Calculated properties

| crystal | space group | case | method | remark | result | measured |
|---|---|---|---|---|---|---|
| AuBO2 | R-3m, no. 166 | - | MACE-MPA-0 (machine-learned potential) | - | V/N 9.0 Å3/atom | - |
| magnesium metagermanate | C2/m, no. 12 | - | PBE | - | E_f -2.11 eV atom⁻¹ | MgGeO3 (phase not stated): formation enthalpy -1208.3 kJ/mol (298 K) |
| MgNi4PbSi2 | P-6m2, no. 187 | - | PBEsol | - | average DOS within approximately ±0.2 eV of the Fermi level 0.299 states/eV per atom | - |
| IrCu | Cmmm, no. 65 | - | r²SCAN | - | V/N 13.4 Å3/atom | - |
| NbWSe3Te | P3m1, no. 156 | under biaxial strain of +2.25% in the (0001) plane | optB88-vdW | - | average DOS within approximately ±0.2 eV of the Fermi level 0.572 states/eV per atom | - |
| SnGeO4 | Cmmm, no. 65 | +4.5% uniaxial deformation along [100] | PET-MAD-S 1.6 (machine-learned potential) | - | V/N 11.0 Å3/atom | - |
| MgCdS2 | R3m, no. 160 | - | PBEsol | - | V/N 23.6 Å3/atom | - |
| Co2TiAl4 | Cm, no. 8 | -1.5% uniaxial deformation along [001] | r²SCAN | - | lattice parameter along the a axis 9.205 Å; b-axis lattice constant 2.867 Å; lattice constant c 7.027 Å; mass per unit volume 4.909 g/cm3; average nearest-neighbor distance ⟨dNN⟩ 2.489 Å; minimum distance from Co to its nearest neighbors 2.436 Å | - |
| SnGeTe2 | - | sheet | LDA | - | conduction band minimum below the vacuum level 4.04 eV | - |
| TiWO5 | Amm2 | +1.2% biaxial strain in the (010) plane | PBE | - | lattice parameter along the a axis 3.832 Å; b-axis lattice constant 3.801 Å; lattice constant c 13.00 Å; mass per unit volume 5.467 g/cm3; average nearest-neighbor distance ⟨dNN⟩ 1.905 Å; minimum distance from W to its nearest neighbors 1.824 Å | - |
| PbGeSi14 | P-4m2, no. 115 | - | r²SCAN | doubtful: the gap is so narrow that the bands may be inverted | reciprocal of the direction-averaged inverse hole effective mass 0.201 m_0 | - |
| Al4AsSb3 | I-42m, no. 121 | under biaxial strain of +2.4% in the (001) plane | PBE+D3(BJ) | - | reciprocal of the direction-averaged inverse hole effective mass 0.167 m_0 | - |
| MgZn4Se3Te2 | R3m, no. 160 | - | PET-OMat-S (machine-learned potential) | - | single-crystal elastic constant C44 17.13 GPa; νH 0.308; longitudinal wave velocity of the polycrystalline aggregate 3.921 km/s; S-wave velocity of the polycrystalline material 2.064 km/s; θD from elastic constants 229.9 K | - |
| PtMoSe2Te2 | P-6m2, no. 187 | - | rev-vdW-DF2 | - | V/N 22.9 Å3/atom | - |
| TiTaGe2Si2 | C2 | - | LAK | - | calculated bandgap 0.00 eV | - |
| In2AsN | P-4m2, no. 115 | -3% (001) biaxial strain, out-of-plane dimension fixed | PBEsol | doubtful | average DOS within approximately ±0.2 eV of the Fermi level 0.178 states/eV per atom | - |
| CdZnTe2 | P3m1, no. 156 | under biaxial strain of -3% in the (0001) plane | bond-order (force field) | - | wavenumber of the lowest-lying optical phonon at the Brillouin zone centre (negative if imaginary) 60.65 cm⁻¹ | - |
| NiBr2 | P42/mnm | - | PET-OMat-S (machine-learned potential) | doubtful: it includes the strain energy of another functional's geometry | E_f -0.42 eV atom⁻¹ | NiBr2 (CdCl2 type, R-3m): formation enthalpy -0.749 eV/atom (298 K) |
| rhombohedral barium titanium oxide | - | -1% uniaxial deformation along [0001] | vdW-DF-cx | - | V/N 12.8 Å3/atom | unstrained BaTiO3 (R3m): volume 12.84 Å³/atom (diffraction) |
| MgZnO2 | R-3m, no. 166 | - | PBE | - | V/N 9.9 Å3/atom | - |
| scheelite-type KTcO4 | I41/a | - | r²SCAN | - | wavenumber of the lowest-lying optical phonon at the Brillouin zone centre (negative if imaginary) 68.60 cm⁻¹ | - |
| cubic perovskite lead hafnium oxide | - | - | LDA | - | average electron effective mass 0.27 m_0 | - |
| Ba2TiSnO6 | P4/mmm, no. 123 | +1.5% uniaxial deformation along [110] | LAK | doubtful | average electron effective mass 0.79 m_0 | - |
| PtCoNi6 | P4/mmm | - | PBE | - | E_f -0.03 eV atom⁻¹ | - |
| NaLaTi2Se6 | Amm2, no. 38 | - | PBEsol | doubtful | average DOS within approximately ±0.2 eV of the Fermi level 0.208 states/eV per atom | - |
| MoCrSi2 | P21 | -1.6% biaxial strain in the (100) plane | r²SCAN | - | V/N 12.9 Å3/atom | - |
| InGaSb2 | P3m1, no. 156 | under biaxial strain of +1% in the (0001) plane | PBEsol | - | V/N 31.8 Å3/atom | - |
| Ge2C | Imm2, no. 44 | - | PBEsol | - | average DOS within approximately ±0.2 eV of the Fermi level 0.062 states/eV per atom | - |
| monoclinic InGaO3 | - | - | PBE+D4 | - | V/N 12.7 Å3/atom | InGaO3 (P63/mmc): volume 11.42 Å³/atom (diffraction) |
| Pb2ZrTiO6 | I4/m | -1% biaxial strain in the (110) plane | PBEsol | - | lattice parameter along the a axis 5.648 Å; lattice constant c 8.038 Å; mass per unit volume 8.412 g/cm3; average nearest-neighbor distance ⟨dNN⟩ 2.096 Å; minimum distance from O to its nearest neighbors 1.943 Å; longest O–neighbour distance in the first coordination sphere 2.099 Å | - |
| B4N3P | Imm2, no. 44 | - | GFN1-xTB (tight binding) | - | calculated minimum direct band gap 1.149 eV | - |
| Pb2TiRuO6 | P4/mmm, no. 123 | - | PET-OMat-S (machine-learned potential) | - | V/N 12.5 Å3/atom | - |